NaIO2F2 (space group Cmcm), under biaxial strain of -1.2% in the (010) plane
functional: DFT-PBEsol
theoretical lowest direct band-gap energy E_dir: 4.301 eV

CaCl2-type CaBr2 (space group Pnnm)
functional: B3LYP
theoretical lowest direct band-gap energy E_dir: 6.282 eV

anatase HfO2, under biaxial strain of -2% in the (001) plane
functional: GW (G0W0@PBE)
theoretical lowest direct band-gap energy E_dir: 6.822 eV
observed: unstrained HfO2 (phase not stated): smallest direct gap 5.9 eV

AgI (space group F-43m)
functional: DFT-HSE06
theoretical lowest direct band-gap energy E_dir: 2.511 eV
observed: band gap 2.8 eV (zincblende)

TeO2 (space group P212121)
functional: PBE+D3(BJ)
theoretical lowest direct band-gap energy E_dir: 3.042 eV
observed: TeO2 (alpha-TeO2 (paratellurite), P41212): smallest direct gap 3.79 eV (powder, diffuse reflectance spectroscopy)

ordered Ga1.5Al0.5O3 (space group Cm), at a pressure of 12 GPa
functional: GLLB-SC
theoretical lowest direct band-gap energy E_dir: 5.695 eV
observed: Ga1.5Al0.5O3 (alloy, monoclinic beta, C2/m): band gap 5.15 eV (film, XPS energy loss onset)

YScGaN3 (space group P3m1)
functional: DFT-PBEsol
theoretical lowest direct band-gap energy E_dir: 1.717 eV

TiCoBi (space group F-43m)
functional: r2SCANh
theoretical lowest direct band-gap energy E_dir: 2.355 eV

ordered Si0.5Ge0.5 (space group Pmna), shear strain of +3% between the [100] and [010] directions
functional: PW91
theoretical lowest direct band-gap energy E_dir: 0.507 eV

InB2N2As (space group Cm)
functional: SCAN
theoretical lowest direct band-gap energy E_dir: 0.691 eV

HfSe2 (space group P63/mmc)
functional: r2SCAN+rVV10
theoretical lowest direct band-gap energy E_dir: 1.078 eV
observed: HfSe2 (1T, P-3m1): smallest direct gap 2.02 eV (reflectivity)

GaAl2PAs2 (space group I-4m2), +3% biaxial (001) strain at constant perpendicular cell length
functional: DFT-PBE
theoretical lowest direct band-gap energy E_dir: 0.945 eV

ordered KCl0.5I0.5 (space group R-3m)
functional: DFT-r2SCAN
theoretical lowest direct band-gap energy E_dir: 4.388 eV

GeSiO4 (space group Imm2)
functional: HSEsol
theoretical lowest direct band-gap energy E_dir: 6.177 eV

ordered In0.5Ga0.5AlO3 (space group R3), uniaxial strain ε = +1% along [0001]
functional: HSE06@PBE
theoretical lowest direct band-gap energy E_dir: 5.121 eV

10H-ZnS, at a pressure of 1.5 GPa
functional: DFT-PBE
theoretical lowest direct band-gap energy E_dir: 2.116 eV
observed: ZnS (zincblende, F-43m) at ambient pressure: band gap 3.68 eV (300 K)

ordered Hf0.75Ti0.25O2 (space group Pmm2)
functional: DFT (LDA)
theoretical lowest direct band-gap energy E_dir: 2.763 eV

ordered Hf0.75Zr0.25Se2, isolated sheet
functional: PBE0@PBE
theoretical lowest direct band-gap energy E_dir: 2.073 eV

AgBiPI (space group R3m)
functional: r2SCAN+D4
theoretical lowest direct band-gap energy E_dir: 1.335 eV

Ba2LaNbO6 (space group C2/m), under biaxial strain of -3.6% in the (001) plane
functional: HSE06@PBE
theoretical lowest direct band-gap energy E_dir: 5.119 eV

TaNbO5 (space group P2/m), +0.5% biaxial strain in the (100) plane
functional: DFT (LDA)
theoretical lowest direct band-gap energy E_dir: 1.579 eV

ordered Cd0.5Zn0.5S (space group P3m1), uniaxial strain ε = +2% along [0001]
functional: HSE06@PBE
theoretical lowest direct band-gap energy E_dir: 2.313 eV

Na6S5O (space group P3)
functional: DFT-PBEsol
theoretical lowest direct band-gap energy E_dir: 1.181 eV

CaBi2SnO6 (space group R-3), under biaxial strain of -1.5% in the (0001) plane
functional: DFT-HSE06
theoretical lowest direct band-gap energy E_dir: 3.821 eV

SnBiSbTe4 (space group R3m)
functional: DFT-PBEsol
theoretical lowest direct band-gap energy E_dir: 0.238 eV

rock-salt PbTe
functional: DFT-HSE06
theoretical lowest direct band-gap energy E_dir: 1.204 eV
observed: smallest direct gap 0.32 eV (rocksalt, 300 K, direct)

HfWO4 (space group P21), +4.5% shear strain between [100] and [010]
functional: DFT-HSE06
remark: doubtful: the step to a band edge, which was taken from another method's bands, may not hold here
theoretical lowest direct band-gap energy E_dir: 0.337 eV

1T-SnSSe
functional: PBEsol+D3(BJ)
theoretical lowest direct band-gap energy E_dir: 1.008 eV

ordered In0.5Ga0.25Al0.25N (space group Pm), uniaxial strain ε = -1% along [010]
functional: HSE06@PBE
theoretical lowest direct band-gap energy E_dir: 1.696 eV

zinc-blende AlAs (space group F-43m), under biaxial strain of -3% in the (001) plane
functional: DFT-PBEsol
theoretical lowest direct band-gap energy E_dir: 1.992 eV
observed: unstrained AlAs (F-43m): smallest direct gap 3.13 eV

h-MgO (space group P63/mmc), B4-type starting model
functional: DFT (LDA)
theoretical lowest direct band-gap energy E_dir: 3.481 eV
observed: MgO (Fm-3m): band gap 7.8 eV (direct)

NaClF2 (space group R-3m)
functional: PBEsol+D3(BJ)
theoretical lowest direct band-gap energy E_dir: 3.355 eV